Calculated properties

According to SCAN, Se(Te) (next to 2 Bi and 1 Sb) in a sheet of BiSbTe3 (1 in 12) (remark: doubtful) has an electron affinity χ of 4.6 eV.
According to LDA, a neutral W vacancy in WRuN (space group P4/nmm) (24-atom cell, from the pure elements) (remark: doubtful: it includes the strain energy of another functional's geometry) has an E_form of -0.3 eV.
According to MEAM (force field), Cu3Au-type Ni3Mn has a mean atomic volume of 11 Å^3/atom. Experiment gives it a volume of 11.60 Å³/atom (diffraction).
At the LDA level, the (010) surface of VW (space group Cmmm) (4.4 Å film) (remark: doubtful: it includes the strain energy of another functional's geometry) shows a γ_surf of 3.3 J m⁻².
At the optB86b-vdW level, a (11-20) slab of Sn2GeSeTe2 (space group P3m1) (4.3 Å film) (remark: doubtful: it includes the strain energy of another functional's geometry) shows a γ_surf of 0.4 J m⁻².
At the PBEsol level, a (100) slab of Mg3H2Cl4 (space group I4/mmm) (3.6 Å film) shows a distance between the top and bottom atomic planes of the slab of 3.258 Å and a minimum nearest-neighbour distance of 1.683 Å.
At the rSCAN level, face-centered cubic lithium shows a Voigt-Reuss-Hill Poisson ratio ν_VRH of 0.313. Experiment gives Li (Im-3m) a Poisson's ratio of 0.3734 (298 K, quasi-isotropic).
According to PBE, a (100) slab of Hf2PbSi (space group Pmn21) (7.9 Å film) has a WF of 3.8 eV.
According to LDA, a neutral Mg-on-Al antisite in MgInAlO4 (space group R3m) (28-atom cell, from the pure elements) (remark: doubtful: it includes the strain energy of another functional's geometry) has an E_form of 3.5 eV.
At the PBEsol level, GaTe (gallium telluride) (space group I4/mcm) shows a density ρ of 6.233 g/cm3, a mean nearest-neighbor separation of 2.812 Å, a lattice parameter a of 7.981 Å, a lattice parameter c of 6.603 Å and a mean nearest-neighbour (NN) distance of gallium for a coordination number of 4 of 2.989 Å. In the lab, GaTe (monoclinic, C2/m) shows a density of 5.44 g/cm³.
According to PBE, a (110) slab of rock salt sodium bromide (space group Fm-3m) (6.3 Å film) (remark: doubtful: it includes the strain energy of another functional's geometry) has a γ_surf of 0.3 J m⁻². As measured, NaBr (Fm-3m) has a surface energy of 0.178 J/m² ((001) face, extrapolated to 0 K, cleavage or contact angle).
According to r²SCAN, neutral V(Ge) in rutile germanium dioxide (space group P42/mnm) (24-atom cell, O-rich) (remark: doubtful) has an E_form of 6.7 eV.
According to r²SCAN, a (10-10) slab of Sc2CO (space group R-3m) (5.6 Å film) has a density of states N(E) averaged over approximately EF ± 0.2 eV of 0.482 states/eV per atom.
According to PET-MAD-S 1.6+D3(BJ) (machine-learned potential), a (100) slab of ordered AlSe0.5S0.5 (space group Pmn21) (7.5 Å film) has a γ_surf of 0.8 J m⁻².
At the r²SCAN level, Ga(In) (5-fold site) in In2S3 (indium sulfide) (space group P61) (1 in 12) shows a calculated max. energy gap near EF of 2.211 eV and a calculated E_LUMO − E_HOMO of 2.211 eV. Experimentally, undoped In2S3 (I41/amd) has a band gap of 2.1 eV.
At the PBEsol+D3(BJ) level, a (10-10) slab of wurtzite gallium nitride (8.3 Å film) shows an electron affinity χ of 4.0 eV. Experiment gives it an electron affinity of 4.06 eV ((10-10) face, scanning tunnelling spectroscopy in vacuum).
At the PBE level, P(Se) (site 1 of 2) in SnPtS2Se2 (space group P3m1) (1 in 8) (remark: doubtful: the moment doesn't fit the electron count, so bands are partly filled on this k-mesh) shows a calculated max. energy gap near EF of 0.386 eV and a calculated E_LUMO − E_HOMO of 0.000 eV.
According to r2SCAN+rVV10, Pb substituting for Al (site 2 of 5) in CuAl7 (space group P2/m) (1 in 28) has a density of states N(E) averaged over approximately EF ± 0.4 eV of 0.369 states/eV per atom.
At the PET-MAD-S 1.6 (machine-learned potential) level, a (11-20) slab of ordered Ga0.5Al0.5As0.75Sb0.25 (space group R3m) (10.2 Å film) shows a γ_surf of 0.7 J m⁻².
At the PBE level, Pb2SnS2Te (space group P3m1) shows a lattice parameter a of 4.334 Å, a lattice parameter c of 10.63 Å, a density ρ of 6.960 g/cm3, a mean nearest-neighbor separation of 3.003 Å and a minimum nearest-neighbour distance of 2.969 Å.
According to LAK, a 2D form of Ge2CO2 (space group I-4m2) (1 layer) has a mh* (harmonic average over directions) of 0.680 m_0.
At the r²SCAN level, a neutral H interstitial in R8 Si (space group R-3) (32-atom cell) (remark: doubtful) shows a net magnetic moment of the simulation cell (spin only) of 0.120 μ_B and a maximum local spin moment of 0.006 μ_B.
At the WC level, Hf3ScN4 (space group Pm-3m) (remark: doubtful: it includes the strain energy of another functional's geometry) shows an alloy formation enthalpy from the Fm-3m parent compounds HfN and ScN of -54.75 meV atom⁻¹.
According to r²SCAN, a sheet of ZrSe3 (space group P21/m) (2 layers) has an electron affinity χ of 5.3 eV.